{"formula": "CaNb2O6", "sg": "P21/c", "xc": "hybrid DFT (HSE06)", "HSE06 Fermi surface complexity factor for electrons": 2.5, "HSE06 electron effective mass along the lightest direction [m_e]": 1.44, "largest principal electron effective mass (HSE06) [m_e]": 12.54, "smallest HSE06 direct gap between the first and second conduction bands near the band edge [eV]": 0.01, "assured N_v*K* for electrons (HSE06)": 2.5, "assured conduction-band density of states effective mass at the HSE06 level [m_e]": 3.76}
{"formula": "Mo₇W₂₄Si", "sg": "Fm-3m", "xc": "DFT (r2SCAN)", "ΔH_f [eV/atom]": 0.01}
{"formula": "Nd₅Te₇", "sg": "C2/m", "xc": "DFT (r2SCAN)", "crystallographic density D_x [g/cm³]": 6.35, "signed distance to the hull of all other phases (positive above) [meV per atom]": 24, "total density of states (TDOS) at E_F [per eV per atom]": 0.18}
{"formula": "(123) Au₆Cu₅ surface", "sg": "Immm", "xc": "DFT (LDA)", "work function [eV]": 5.31}
{"formula": "(100) SnLi₂Se₃ surface", "sg": "Cc", "xc": "r2SCAN+rVV10", "remark": "may be polar", "surface energy γ [J m⁻²]": 0.48}
{"formula": "HfCs₂O₃", "sg": "Cmcm", "xc": "DFT (r2SCAN)", "net spin moment [μB per atom]": 0.00}
{"formula": "Zr₃HfO", "sg": "R3", "xc": "r2SCAN+rVV10", "ΔH_f [eV/atom]": -1.25}
{"formula": "ReWTi", "sg": "Cmcm", "xc": "r2SCAN+rVV10", "ΔH_f [eV/atom]": -0.36}
{"formula": "WZnB₄C₁₆N₁₆", "sg": "P-3m1", "xc": "r2SCAN+rVV10", "shear modulus G [GPa]": 9, "elastic modulus [GPa]": 24}
{"formula": "zinc molybdenum oxide (ZnMoO₄)", "sg": "P-1", "xc": "r2SCAN+U", "V/N [Å³/atom]": 14.4, "experimental value": "volume 14.27 Å³/atom (diffraction)"}
{"formula": "Tc₃Th₅", "sg": "P6₃/mcm", "xc": "r2SCAN+rVV10, harmonic", "min. optical phonon freq. at Γ (DFT-r2SCAN, neg. if imag.) [cm⁻¹]": -45, "highest optical phonon frequency at the Gamma point calculated with r2SCAN without LO/TO splitting [cm⁻¹]": 147, "lowest wavenumber of the cell-doubling phonons calculated with r2SCAN (negative if imaginary) [cm⁻¹]": -46, "largest imaginary phonon frequency (r2SCAN, given as negative, 0 if none) [cm⁻¹]": -46, "r²SCAN maximum phonon frequency ω_max [cm⁻¹]": 152}
{"formula": "uranium nitride bromide (UNBr)", "sg": "R-3m", "xc": "r2SCAN+D4", "ΔH_f [eV/atom]": -1.83}